Simulation summary

* CdMn₂Te₃ (space group P3m1, no. 156), uniaxially strained by -1% along [0001]: PBE theoretical band gap 0.00 eV
* α-NiS (space group P63/mmc): CHGNet 0.3.0 (machine-learned potential) (remark: without LO-TO splitting) highest zone-center phonon frequency 127 cm⁻¹ [experiment: NiS (R3m): highest zone-centre phonon 370 cm⁻¹ (Raman)]
* MgMn₄O₈ (space group R3̄m, no. 166), alternating spin-up and spin-down (112̄0) planes: PBE (remark: doubtful) density of states within about 0.4 eV of the Fermi level 0.391 states/eV per atom, spin polarisation near the Fermi level 41.35 %
* MnNiSe₂ (space group P3̄m1, no. 164), pressurized to 2.5 GPa: PBE density of states within about 0.2 eV of the Fermi level 0.479 states/eV per atom, mean Fermi velocity 3.688 10⁵ m/s, spin polarisation near the Fermi level 25.98 %, largest spin moment on one atom 3.321 μB
* TaNbO5 (space group C2/m), C2/m order with 0% unlike pairs: r2SCAN formation energy -2.89 eV per atom
* ScGaN₂ (space group P4/mmm, no. 123): PW91 formation energy -0.91 eV per atom
* MgCdAl₄O₈ (space group F4̄3m, no. 216): MACE-MPA-0 (machine-learned potential) lowest optical phonon at the zone centre (negative if imaginary) 159.0 cm⁻¹
* EuYRu4Al6 (space group P6/mmm): PBEsol net magnetic moment 0.60 μB per atom
* BaSrZr2O6 (space group P4/mmm): LDA (remark: doubtful: it includes the strain energy of another functional's geometry) formation energy -3.68 eV per atom
* AgGaSeTe (space group Cm): PBEsol theoretical band gap 0.00 eV
* Ga₂Al₃NAs₄ (space group I4̄m2, no. 119): LDA (remark: doubtful: it includes the strain energy of another functional's geometry) formation energy -0.50 eV per atom
* Mg₅Se₄Te (space group I4̄m2, no. 119): PET-OMAD-S (machine-learned potential) bulk modulus 43 GPa
* HfTiSSe₃ (space group P3m1, no. 156), lattice parameters set to HfZrSSe₃ values: r2SCAN theoretical band gap 0.31 eV
* LaScO3 (space group C2/m): PW91 theoretical band gap 3.02 eV [experiment: LaScO3 (Pnma): band gap 6.0 eV (onset of optical conductivity)]
* Pb₃Ti₂SnO₉ (space group Pm, no. 6): PBE lattice constant a 6.247 Å, lattice constant b 3.863 Å, lattice constant c 9.144 Å, density 7.419 g/cm³, mean distance to the nearest neighbour 2.026 Å, β of the conventional cell 96.21 °
* In2Sb2S3Te2Se, sheet, on the lattice of Bi2Sb2S3Te2Se: PBEsol mean electron effective mass 0.18 electron masses